Simulation summary

compound; space group; system; functional; remark; volume per atom [Å3/atom]; measured
monoclinic ordered Ge0.125Si0.875; C2/m; -1.5% biaxial strain in the (010) plane; MACE-MPA-0 (machine-learned potential); -; 20.3; -
trigonal Hg4Mg2S3Te3; P3m1; -; DFT-PBEsol; -; 28.9; -
rhombohedral Bi2O2Te; R-3m; -; PBE+D3(BJ); -; 21.5; -
rutile MgF2; P4_2/mnm; -; PBEsol+D3(BJ)-ATM; -; 10.8; volume 10.73 Å³/atom (diffraction)
tetragonal rhenium arsenide Re5As4; I4/m; -; DFT-PBE; -; 17.0; -
TaNbN2; Pmmn; -; PET-MAD-S 1.6 (machine-learned potential); -; 10.7; -
orthorhombic titanium vanadium oxide TiVO4; Cmmm; -; RPBE; -; 10.6; -
monoclinic ordered MoSSe0.25Te0.75; Cm; +1.6% biaxial strain in the (100) plane; SevenNet-l3i5+D3(BJ) (machine-learned potential); -; 20.4; -
Fe4Ta2O9; P-3c1; +0.75% biaxial strain in the (0001) plane; MACE-MPA-0 (machine-learned potential); -; 11.9; -
hexagonal MoNBr; P-6m2; -; rVV10; -; 15.6; -
elpasolite YNaCs2F6; Fm-3m; -; PET-MAD-S 1.6 (machine-learned potential); -; 18.3; -
cubic potassium lanthanum tin oxide KLaSn2O6; Fm-3m; -; MACE-MPA-0 (machine-learned potential); -; 13.7; -
monoclinic AlGa2BN4; Pm; -; PET-OMat-S+D3(BJ) (machine-learned potential); -; 9.7; -
Cr6BSnSi; P-6; -; PET-OMat-S (machine-learned potential); -; 12.3; -
monoclinic ordered Cd0.5Zn0.5O; Cm; started as Cm (form 1); PET-OMat-S (machine-learned potential); -; 14.6; -
FePt2Pd; P4/mmm; -; DFT-PBEsol; not the ground state; 14.2; -